At the r2SCAN0 level, orthorhombic strontium fluoride shows a V/N of 14 Å³ per atom. Experiment gives SrF2 (Fm-3m) a volume of 16.26 Å³/atom (diffraction). According to r2SCAN+rVV10, MnPS₃ (manganese phosphorus trisulfide) (space group C2/m, No. 12) has a calculated density of 2.96 g cm⁻³, a decomposition energy (negative if stable) of -92 meV per atom and a cohesive energy Ec of 3.92 eV atom⁻¹. At the HSE06 level, Na₅Sm₂NbO₈ (space group C2/m, No. 12) (remark: 4f levels left out) shows a computed lowest direct bandgap of 5.37 eV. At the r²SCAN level, Ba₂Hg (space group P4/mmm, No. 123) shows a calculated density of 5.76 g cm⁻³, a decomposition energy (negative if stable) of 29 meV per atom, a cohesive energy Ec of 1.92 eV atom⁻¹ and a density of states at the Fermi level of 0.88 per eV per atom.